DFT results

DFT-r2SCAN run on monoclinic SrCaSn₂TeS₃ (Pm, #6) (remark: doubtful: the cells may differ in a second way, such as a distortion that only some of them made, so their differences needn't come from the stated change) finished: mean high-frequency relative permittivity = 7.197
WC run on tetragonal Ni₃Sn (I4/mmm, #139) (remark: without LO-TO splitting) finished: highest Γ-point phonon frequency = 257 1/cm
DFT-PBEsol run on orthorhombic TiCu (Cmmm, #65) finished: heat of formation = -0.1 eV/atom [experiment: TiCu (P4/nmm): formation enthalpy = -22.25 kJ/mol (calorimetry)]
DFT-PBEsol run on hexagonal WNbCSn (P-6m2, #187) finished: elastic tensor component C33 = 297.4 GPa, elastic tensor component C44 = 61.37 GPa, Poisson's ratio (Hill) = 0.346, polycrystalline P-wave velocity = 4.994 km s⁻¹, polycrystalline transverse sound velocity = 2.424 km s⁻¹, elastic-constant Debye temperature TD = 328.5 K